Computed values

Experiment gives PdS (P42/m) a band gap of 1.6 eV.
Q: What does PBE0 give for vysotskite (palladium monosulfide) (No. 84)?
A: The calculated bandgap is 1.53 eV.

In the lab, BaMgF4 (Cmc21) shows an optical gap of 9.5 eV (absorption onset from transmission and excitation spectra).
Q: What does MS2 give for orthorhombic barium magnesium tetrafluoride (BaMgF$_{4}$) (No. 36)?
A: The calculated bandgap is 7.56 eV.